GaBP2 (space group R3m), +1% equibiaxial strain in (0001) by LDA -> volume 15.8 Å³/atom
Ga7AlN5As3 (space group P3m1), -4.5% biaxial strain in the (0001) plane by SevenNet-0 (machine-learned potential) -> volume 15.0 Å³/atom
ordered Si0.5Ge0.5SSe (space group P1) by PET-OMat-S (machine-learned potential) -> volume 26.8 Å³/atom
CuSc2O (space group R3m), -1.5% equibiaxial strain in (0001) by HSE -> volume 14.5 Å³/atom
ordered ZnSnSe1.5Te0.5 (space group Cm) by GGA-PBEsol -> volume 26.2 Å³/atom
Ni2Sn (space group Pmmn) by r²SCAN -> volume 14.1 Å³/atom
ordered In0.8Ga0.2P0.6Sb0.4 (space group R3m), under an applied pressure of 4 GPa by HSE -> volume 26.5 Å³/atom
SrGaP (space group P3m1) by optB86b-vdW -> volume 24.3 Å³/atom
SnO2 (space group P42/nmc) by HSE -> volume 11.4 Å³/atom; vs measured: SnO2 (P42/mnm): volume 11.92 Å³/atom (diffraction)
Nb2Co (space group I4/mcm), -1.5% equibiaxial strain in (110) by r²SCAN -> volume 15.2 Å³/atom
In3GaAsPSb2 (space group Cm), -0.5% biaxial strain in the (001) plane by LDA -> volume 28.2 Å³/atom
GaBNAs (space group P-6m2), +1% equibiaxial strain in (0001) by LDA -> volume 15.8 Å³/atom